First-principles data

We ran PET-OMAD-S (machine-learned potential) on AlWO₄ (P2₁/c) and found that its V/N is 10.1 A^3/atom. In experiments on AlWO4 (C2/m), the volume is 9.78 Å³/atom (diffraction). When LuNaS₂ (R3̄m) ((0001) biaxial strain, ε_∥ = +3%, ε_⊥ = 0) is calculated with PET-MAD-S 1.6 (machine-learned potential), the strain energy is 17.12 meV per atom and the average of the two in-plane principal stresses (tension taken as positive) is 4.020 GPa. When ordered In₀.₂₅Ga₀.₇₅Sb₀.₇₅As₀.₂₅ (Pmm2) is calculated with r2SCAN, the V/N is 28.7 A^3/atom. When ordered IrPTe₀.₅S₀.₅ (P2₁) is calculated with r²SCAN+D3(BJ)-ATM, the average high-frequency dielectric constant is 14.79 and the isotropically averaged refractive index n(λ → ∞) is 3.846.